r2SCAN meta-GGA run on BaCaLa2O2F6 (space group Pmma) finished: share of the positive part of the expansion at 300 K that modes with a negative Grüneisen parameter cancel, by r2SCAN = 0.00 %, mean linear thermal expansion at 300 K in the full quasi-harmonic approximation by r2SCAN = 19.2 10⁻⁶/K, mismatch between 17 × 10⁻⁶/K and the mean linear thermal expansion at 300 K by r2SCAN = 0.2 10⁻⁶/K
r2SCAN meta-GGA run on NbZr₂ (space group P-3m1) finished: bulk modulus = 109 GPa
r2SCAN meta-GGA run on Pb₃O₄ (trilead tetraoxide) (space group Pbam) finished: formation energy = -1.13 eV/atom [expt.: Pb3O4 (tetragonal, P42/mbc): formation enthalpy -734.7 kJ/mol (298 K)]
r2SCAN+U, with HSE06's ε∞ run on graftonite-type iron(II) orthophosphate finished: static dielectric constant = 10.5
r2SCAN meta-GGA run on CuLaO₃ (space group R-3c) finished: volume = 11.5 Å³/atom [expt.: volume 11.54 Å³/atom (diffraction)]
r2SCAN meta-GGA run on CoAlO3 (space group R3c) finished: magnetic moment = 0.00 μB/atom
r2SCAN meta-GGA run on CuTiW₃ (space group P4/nmm) finished: magnetic moment = 0.00 μB/atom
r2SCAN+U run on BaMn₂O₃ (space group Immm) finished: largest atomic moment = 4.03 μB, magnetisation = 0.00 T, lead of parallel spins over the best other order = -79 meV per magnetic atom [expt.: ordered moment 4.7 μB (for Mn, roughly, at 3 K, by neutron diffraction, on a powder)]
r2SCAN meta-GGA run on Mo₂N (dimolybdenum nitride) (space group I4₁/amd) finished: shear modulus = 92 GPa, Young's modulus = 252 GPa [expt.: Mo2N (fcc, Fm-3m): Young's modulus 401 GPa (film, nanoindentation)]
r2SCAN meta-GGA run on CuK₂S₂Se₂V (space group C2/c) finished: bulk modulus = 22 GPa
strained cells' stresses (r2SCAN) run on InS₆Sc₃ (space group R3) finished: longitudinal modulus, as AMSET was given it = 132 GPa
r2SCAN meta-GGA run on CuS₇SnY₃ (space group P6₃), (10-10) slab finished: surface energy = 0.58 J/m2
r2SCAN meta-GGA run on RbMgBO3 (space group P213) finished: density = 3.36 g/cm³, energy above competing phases = -1 meV/atom, cohesive energy = 5.48 eV/atom
r2SCAN+U run on LiNiPO₄ (lithium nickel phosphate) (space group Pnma) finished: volume = 9.8 Å³/atom [expt.: volume 9.81 Å³/atom (diffraction)]
r2SCAN+rVV10 run on AgLa₃ (space group P4/mmm) finished: formation energy = -0.14 eV/atom
DFT (PBEsol) run on La₂O₅Ti (space group P2₁/c) finished: calculated band gap = 3.69 eV
r2SCAN+U run on α-sodium ferrite (space group R-3m) finished: bulk modulus = 128 GPa
r2SCAN+rVV10 run on Bi₅Te₇Y₆ (space group C222), (201) slab finished: surface energy = 0.59 J/m2
r2SCAN+rVV10 run on ordered Hg₀.₇₅Zn₀.₂₅S (space group P-43m) finished: formation energy = -0.38 eV/atom
r2SCAN meta-GGA run on CCaFe (space group P4₂/nnm) finished: volume = 16.5 Å³/atom
r2SCAN meta-GGA run on As₂Ca₃O₆ (space group P2₁/c) finished: density = 3.59 g/cm³, energy above competing phases = -9 meV/atom, cohesive energy = 5.10 eV/atom
HSE06 hybrid DFT run on KTlF2 (space group P4/nmm) (remark: or more) finished: hole mass in HSE06, in the heaviest direction = 50 mₑ
r2SCAN meta-GGA run on LiO₆PbVZr (space group R3) finished: magnetic moment = 0.00 μB/atom
r2SCAN+U run on O₆SrW₂ (space group C2/m) finished: density = 7.07 g/cm³
r2SCAN meta-GGA run on Sc2TeS (space group R3m) finished: shear modulus = 55 GPa, Young's modulus = 137 GPa
Boltzmann equation in PET-MAD, on a structure that the potential relaxed and DFT didn't run on AgCd₃NaO₆Pb (space group P3₁12), temperature: 300 finished: mean lattice thermal conductivity at 300 K by the Boltzmann equation in a learned potential = 2.25 W/(m K), lattice thermal conductivity in its best direction at 300 K by the Boltzmann equation in a learned potential = 2.34 W/(m K), lattice thermal conductivity in its worst direction at 300 K by the Boltzmann equation in a learned potential = 2.09 W/(m K), ratio of the best direction's lattice thermal conductivity to the worst's at 300 K by the Boltzmann equation in a learned potential = 1.12, mean lattice thermal conductivity with one isotope of each element at 300 K by the Boltzmann equation in a learned potential = 2.26 W/(m K), mean width of the phonons, as a share of their frequency, at 300 K by the Boltzmann equation in a learned potential = 5.26 %
r2SCAN+rVV10 run on GeSiSe4 (space group I-4), (112) surface finished: surface energy = 0.63 J/m2
r2SCAN+rVV10 run on HfPbS₃ (space group R3c), (11-20) slab finished: surface energy = 0.74 J/m2
r2SCAN+rVV10 run on Zn3SnGeTe5 (space group R3m) finished: calculated band gap = 1.05 eV
vdW-DF-cx run on Ge₂Se₃ (space group R-3m) finished: volume = 21.7 Å³/atom
r2SCAN meta-GGA run on Sc3Ru4In (space group Im-3m) (remark: the magnetic order is undecided) finished: magnetic moment = 0.10 μB/atom
PBEsol+U run on K2Co2(SO4)3 (space group P21) finished: frequency of the strongest infrared line = 1069 cm⁻¹, strength of the strongest infrared line = 1279 km/mol per formula unit, strength per volume of all the infrared lines = 48.67 km/mol per Å³, share of the strongest infrared line in the strength of all = 11 %, highest vibration at Γ, without the longitudinal shift = 1203 cm⁻¹